DFT results

When Ta2TiC3 (space group C2/m) (-4.5% uniaxial strain along [100]) is calculated with DFT (PBEsol), the lattice constant a is 12.95 Å, the lattice constant b is 3.137 Å, the lattice constant c is 6.245 Å, the density is 11.92 g/cm³, the mean distance to the nearest neighbour is 2.099 Å and the shortest distance from C to its first shell of neighbours is 2.069 Å.
When orthorhombic CoVCrC<sub>2</sub> (space group Pnnm, No. 58) is calculated with DFT (PBE), the lattice constant a is 6.831 Å, the lattice constant b is 8.626 Å and the lattice constant c is 2.960 Å.
When monoclinic In<sub>3</sub>AlP<sub>2</sub>As<sub>2</sub> (space group Cm, No. 8) (+2% isotropic strain within the (001) plane) is calculated with DFT (PBEsol), the lattice constant a is 14.02 Å, the lattice constant b is 4.247 Å, the lattice constant c is 7.094 Å, the density is 4.674 g/cm³, the mean distance to the nearest neighbour is 2.502 Å and the shortest distance from In to its first shell of neighbours is 2.547 Å.
When monoclinic InCu<sub>3</sub>O<sub>2</sub> (space group P2, No. 3) (uniaxial strain ∥ [100]: +2.4%) is calculated with DFT (PBE) (remark: doubtful), the lattice constant a is 4.762 Å, the shortest distance from In to its first shell of neighbours is 2.408 Å and the longest distance from In to its first shell of neighbours is 2.570 Å.
When orthorhombic Ga<sub>2</sub>AlNP<sub>2</sub> (space group Imm2, No. 44) is calculated with DFT (PBE), the lattice constant a is 3.643 Å, the lattice constant b is 3.706 Å, the lattice constant c is 15.22 Å, the density is 3.917 g/cm³, the mean distance to the nearest neighbour is 2.183 Å and the shortest distance from P to its first shell of neighbours is 2.316 Å.
We ran DFT (PBE) on trigonal AlBNP (space group P3m1, No. 156) (at 5 GPa) and found that its lattice constant a is 3.143 Å, its lattice constant c is 5.281 Å, its density is 3.042 g/cm³, its mean distance to the nearest neighbour is 1.763 Å and its mean distance from the Al site to its 3 nearest neighbours is 1.897 Å.
In the lab, GeBi2Te4 (trigonal, R-3m) shows a density of 7.512 g/cm³ (calculated from X-ray cell). We ran DFT (PBEsol) on tetragonal GeBi<sub>2</sub>Te<sub>4</sub> (space group I-4m2, No. 119) and found that its lattice constant a is 6.134 Å, its lattice constant c is 12.05 Å, its density is 7.332 g/cm³ and its mean distance to the nearest neighbour is 3.002 Å.
Experimentally, unstrained MoSi2 (C11b, I4/mmm) has a density of 6.3 g/cm³. Experimentally, unstrained MoSi2 (MoSi2 type, I4/mmm) has a = 3.203, c = 7.855 Å. We ran DFT (PBE) on tetragonal MoSi<sub>2</sub> (uniaxial strain ∥ [001]: +1.2%) and found that its lattice constant a is 3.211 Å, its lattice constant c is 7.969 Å, its density is 6.151 g/cm³, its mean distance to the nearest neighbour is 2.622 Å, its shortest distance from Mo to its first shell of neighbours is 2.622 Å and its longest distance from Mo to its first shell of neighbours is 2.672 Å.
When InAlGa2O6 (space group R3) (+1% uniaxial strain along [1-100]) is calculated with DFT (PBE), the lattice constant a is 5.163 Å, the lattice constant c is 13.79 Å, the density is 5.940 g/cm³, the mean distance to the nearest neighbour is 1.956 Å, the shortest distance from In to its first shell of neighbours is 2.107 Å and the longest distance from In to its first shell of neighbours is 2.303 Å.
When tetragonal BaSrTi<sub>2</sub>O<sub>6</sub> (space group P4mm, No. 99) (-1.5% isotropic strain within the (001) plane) is calculated with DFT (PBEsol), the lattice constant a is 3.870 Å, the lattice constant c is 8.074 Å, the density is 5.722 g/cm³, the mean distance to the nearest neighbour is 2.057 Å, the shortest distance from Sr to its first shell of neighbours is 2.667 Å and the longest distance from Sr to its first shell of neighbours is 2.840 Å.
We ran DFT (PBEsol) on tetragonal HfTa<sub>2</sub>Nb<sub>2</sub>N<sub>5</sub> (space group I4mm, No. 107) (ordered, space group I4mm, 40% unlike pairs) and found that its lattice constant a is 3.104 Å, its lattice constant c is 22.23 Å, its density is 12.35 g/cm³ and its mean distance to the nearest neighbour is 2.180 Å.
When monoclinic In<sub>5</sub>N<sub>2</sub>P<sub>3</sub> (space group Cm, No. 8) (-1% isotropic strain within the (11-20) plane) is calculated with r2SCAN meta-GGA, the lattice constant a is 6.708 Å, the lattice constant b is 3.946 Å, the lattice constant c is 16.18 Å, the density is 5.441 g/cm³, the mean distance to the nearest neighbour is 2.313 Å and the shortest distance from P to its first shell of neighbours is 2.469 Å.
When KGdIr2S6 (space group P4/mmm) (at 1 GPa) is calculated with DFT (PBE), the lattice constant a is 4.596 Å, the lattice constant c is 9.596 Å, the density is 6.333 g/cm³, the mean distance to the nearest neighbour is 2.507 Å, the shortest distance from Gd to its first shell of neighbours is 2.963 Å and the longest distance from Gd to its first shell of neighbours is 3.250 Å.
We ran DFT (PBE) on rhombohedral PbCdF<sub>4</sub> (space group R-3m, No. 166) and found that its lattice constant a is 4.084 Å, its lattice constant c is 19.68 Å, its density is 6.933 g/cm³ and its mean distance to the nearest neighbour is 2.408 Å.
As measured, Sn3N4 (Fd-3m) has a = 9.014 Å (powder X-ray diffraction) and a density of 7.42 g/cm³ (γ, spinel). We ran DFT (PBEsol) on spinel Sn3N4 (space group Fd-3m) and found that its lattice constant a is 9.044 Å, its density is 7.401 g/cm³ and its mean distance to the nearest neighbour is 2.123 Å.
When trigonal Mg<sub>2</sub>Cd<sub>4</sub>Se<sub>3</sub>Te<sub>3</sub> (space group P3m1, No. 156) (uniaxial strain ∥ [11-20]: -1.6%) is calculated with DFT (PBEsol), the lattice constant a is 4.425 Å, the lattice constant c is 21.69 Å, the density is 5.107 g/cm³, the mean distance to the nearest neighbour is 2.654 Å, the shortest distance from Te to its first shell of neighbours is 2.741 Å and the longest distance from Te to its first shell of neighbours is 2.805 Å.
When orthorhombic W<sub>2</sub>AlNi (space group Pmm2, No. 25) (at 8 GPa) is calculated with DFT (PBEsol), the lattice constant a is 2.695 Å, the lattice constant b is 4.335 Å, the lattice constant c is 4.679 Å, the density is 13.77 g/cm³, the mean distance to the nearest neighbour is 2.585 Å and the mean distance from the W site to its 12 nearest neighbours is 2.690 Å.
When a 2D sheet of FeCoO<sub>4</sub> is calculated with DFT-LDA, the lattice constant a is 2.752 Å, the lattice constant b is 4.768 Å, the mean distance to the nearest neighbour is 1.837 Å, the height between the outermost atoms is 1.885 Å, the shortest distance from O to its first shell of neighbours is 1.829 Å and the longest distance from O to its first shell of neighbours is 1.848 Å.
When orthorhombic ordered Sc<sub>0.5</sub>Al<sub>0.5</sub>N (space group Pna2<sub>1</sub>, No. 33) (-1.5% isotropic strain within the (100) plane) is calculated with DFT (PBEsol), the lattice constant a is 5.910 Å, the lattice constant b is 6.747 Å, the density is 3.530 g/cm³, the mean distance to the nearest neighbour is 1.924 Å, the shortest distance from N to its first shell of neighbours is 1.865 Å and the longest distance from N to its first shell of neighbours is 2.166 Å.
In the lab, unstrained VCl2 (hexagonal, P-3m1) shows a density of 3.09 g/cm³. We ran PBE+D3(BJ) on monoclinic VCl<sub>2</sub> (space group C2/m, No. 12) (+1.5% isotropic strain within the (001) plane) and found that its lattice constant a is 5.916 Å, its lattice constant b is 3.636 Å, its lattice constant c is 5.724 Å, its density is 3.288 g/cm³, its mean distance to the nearest neighbour is 2.456 Å and its shortest distance from V to its first shell of neighbours is 2.456 Å.
We ran DFT (PBE) on orthorhombic Ba<sub>2</sub>Ru<sub>2</sub>N<sub>3</sub>F<sub>3</sub> (space group Fmm2, No. 42) (uniaxial strain ∥ [100]: +0.8%) and found that its lattice constant a is 7.818 Å, its lattice constant b is 13.80 Å, its lattice constant c is 7.257 Å, its density is 4.883 g/cm³, its mean distance to the nearest neighbour is 2.229 Å and its shortest distance from Ru to its first shell of neighbours is 1.742 Å.
When orthorhombic SrRu<sub>2</sub>Mn<sub>2</sub>O<sub>9</sub> (space group Cmcm, No. 63) is calculated with PBE+U, the lattice constant a is 26.30 Å, the lattice constant b is 5.441 Å and the lattice constant c is 5.441 Å.
We ran DFT (PBE) on trigonal Ga<sub>2</sub>AlN<sub>2</sub>P (space group P3m1, No. 156) (+0.75% isotropic strain within the (0001) plane) and found that its lattice constant a is 3.424 Å, its lattice constant c is 16.83 Å, its density is 4.380 g/cm³, its mean distance to the nearest neighbour is 2.026 Å, its shortest distance from Al to its first shell of neighbours is 1.902 Å and its longest distance from Al to its first shell of neighbours is 2.032 Å.
When orthorhombic Sr<sub>3</sub>LaTaAl<sub>3</sub>O<sub>12</sub> (space group Amm2, No. 38) (uniaxial strain ∥ [100]: -1.6%) is calculated with DFT (PBEsol), the lattice constant a is 3.817 Å, the lattice constant b is 10.88 Å, the lattice constant c is 10.92 Å, the density is 6.269 g/cm³, the mean distance to the nearest neighbour is 2.045 Å and the shortest distance from O to its first shell of neighbours is 1.894 Å.
We ran PBE+D3(BJ) on monoclinic HfTaSe<sub>4</sub> (space group P2/m, No. 10) and found that its lattice constant a is 6.088 Å, its lattice constant b is 3.561 Å, its lattice constant c is 6.193 Å, its density is 8.353 g/cm³, its mean distance to the nearest neighbour is 2.613 Å and its β of the conventional cell is 90.05 °.
In the lab, ScAl3 (Pm-3m) shows a = 4.1 Å (Cu3Au type) and a density of 3.032 g/cm³ (X-ray density). When L12 ScAl<sub>3</sub> is calculated with DFT (PBE), the lattice constant a is 4.106 Å, the density is 3.020 g/cm³, the mean distance to the nearest neighbour is 2.903 Å, the shortest distance from Sc to its first shell of neighbours is 2.903 Å and the longest distance from Sc to its first shell of neighbours is 2.903 Å.
We ran DFT (PBE) on trigonal WSiC<sub>2</sub> (space group P3m1, No. 156) (-1% isotropic strain within the (0001) plane) and found that its lattice constant a is 3.073 Å, its lattice constant c is 11.23 Å, its density is 8.533 g/cm³, its mean distance to the nearest neighbour is 1.928 Å, its shortest distance from Si to its first shell of neighbours is 1.875 Å and its longest distance from Si to its first shell of neighbours is 1.931 Å.
We ran r2SCAN meta-GGA on GeSi3O8 (space group P3) (-0.5% biaxial strain in the (0001) plane) and found that its lattice constant a is 5.040 Å, its lattice constant c is 8.736 Å, its density is 2.462 g/cm³, its mean distance to the nearest neighbour is 1.618 Å, its shortest distance from O to its first shell of neighbours is 1.602 Å and its longest distance from O to its first shell of neighbours is 1.733 Å.
In experiments on PbO (P4/nmm), a = 3.976, c = 5.025 Å (tetragonal) and the density is 9.35 g/cm³ (litharge (tetragonal)). When alpha-PbO (space group P4/nmm, No. 129) is calculated with r2SCAN+rVV10, the lattice constant a is 3.991 Å, the lattice constant c is 4.989 Å, the density is 9.328 g/cm³ and the mean distance to the nearest neighbour is 2.322 Å.
We ran DFT (PBEsol) on trigonal GeSi<sub>2</sub> (space group P3m1, No. 156) and found that its lattice constant a is 3.903 Å, its lattice constant c is 9.548 Å, its density is 3.396 g/cm³, its mean distance to the nearest neighbour is 2.378 Å, its shortest distance from Ge to its first shell of neighbours is 2.395 Å and its longest distance from Ge to its first shell of neighbours is 2.411 Å.
When cubic MnPtNiGa (space group F-43m, No. 216) is calculated with DFT (PBE), the lattice constant a is 6.041 Å, the density is 11.40 g/cm³ and the mean distance to the nearest neighbour is 2.616 Å.
In experiments on unstrained VN (B1 rock-salt, Fm-3m), the density is 6.102 g/cm³ (calculated from X-ray lattice constant). When hexagonal VN (space group P6<sub>3</sub>/mmc, No. 194) (-2% isotropic strain within the (0001) plane) is calculated with r2SCAN meta-GGA, the lattice constant a is 2.694 Å, the lattice constant c is 5.318 Å, the density is 6.454 g/cm³, the mean distance to the nearest neighbour is 2.046 Å, the shortest distance from V to its first shell of neighbours is 2.046 Å and the longest distance from V to its first shell of neighbours is 2.046 Å.